Compound & Space group & Case & Functional & Remark & Result & experiment \\
\hline
YNi$_{4}$GaAl$_{2}$ & R$\bar{3}$m & - & SevenNet-l3i5 (machine-learned potential) & without LO-TO splitting & highest zone-center phonon 317 cm-1 & - \\
Sc$_{4}$Co$_{2}$Au & R$\bar{3}$m & - & PET-OMat-S (machine-learned potential) & - & shear modulus (Hill average) 31.17 GPa; Young's modulus (Hill average) 83.99 GPa; elastic constant C11 128.8 GPa; elastic constant C12 79.03 GPa; elastic constant C13 71.16 GPa; elastic constant C33 124.7 GPa & - \\
LaPt2Ge & Pnma & (100) surface, 3.8 Å film & HSE06 & - & calculated band gap 0.00 eV & - \\
Ti$_{4}$Ta$_{3}$NbC$_{8}$ & P$\bar{1}$ & - & r2SCAN+SOC & - & density of states within about 0.4 eV of the Fermi level 0.288 states/eV per atom & - \\
Cu3Au-type NbIr$_{3}$ & - & - & r2SCAN+D3(BJ) & - & density of states within about 0.4 eV of the Fermi level 0.384 states/eV per atom & - \\
MnCo$_{4}$Ni$_{4}$ & I4/mmm & (100)-oriented surface, 3.7 Å thin film & PET-OMat-S (machine-learned potential) & - & surface energy 2.43 J/m2 & - \\
Ca$_{2}$YAu$_{3}$ & Cmmm & (010)-oriented surface, 15.2 Å thin film & PBEsol & - & surface energy 0.72 J/m2 & - \\
Mg$_{2}$CdZnO$_{4}$ & P$\bar{4}$m2 & point defect V$_{\mathrm{Zn}}^{0}$, cell size N$_{atoms}$ = 32 & PBEsol+D3(BJ) & - & net spin moment of the cell 2 μB; largest spin moment on one atom 0.447 μB & - \\
Hf$_{3}$Zr$_{2}$CN$_{4}$ & I4/mmm & (110)-oriented surface, 4.5 Å thin film & r2SCAN & - & density of states within about 0.2 eV of the Fermi level 0.450 states/eV per atom & - \\
Zr$_{6}$CoSn$_{2}$ & P$\bar{6}$2m & point defect Hf$_{\mathrm{Zr}}$ (13-fold site), 1 out of 18 & r2SCAN+SOC & doubtful: it includes the strain energy of another functional's geometry & substitution energy 0.23 eV & - \\
cubic barium zirconate & - & point defect W$_{\mathrm{Zr}}$, 1 out of 8 & r2SCAN+rVV10 & - & calculated widest gap near the Fermi level 2.677 eV & undoped BaZrO3 (perovskite, Pm-3m): band gap = 5.0 eV (powder, optical spectroscopy) \\
LaAg2Al2 & P4/nmm & neutral Ag vacancy (5-fold site), 40-atom cell, from the pure elements & MACE-MPA-0 (machine-learned potential) & - & formation energy 0.92 eV & - \\
CuIn & P4/mmm & - & r2SCAN & - & density of states within about 0.4 eV of the Fermi level 0.324 states/eV per atom & - \\
La$_{2}$NiAg & P2$_{1}$/m & point defect Ag$_{\mathrm{La}}^{0}$ (next to 3 Ag and 4 Ni), cell size N$_{atoms}$ = 32 & PBEsol & - & density of states within about 0.4 eV of the Fermi level 0.863 states/eV per atom & - \\
Mn2CoO6 & - & Fe substituting for Mn in a sheet, 25% Fe & PBEsol & not the ground state; doubtful: the cells may be in different spin or electronic states, so their differences needn't come from the stated change & density of states within about 0.4 eV of the Fermi level 0.545 states/eV per atom; spin polarisation near the Fermi level 3.62 %; net spin moment of the cell 10.51 μB & - \\
Ag$_{2}$Zn$_{3}$Al$_{2}$ & C2/m & point defect Ga$_{\mathrm{Al}}$, 1 out of 8 & PBEsol & - & density of states within about 0.4 eV of the Fermi level 0.303 states/eV per atom & - \\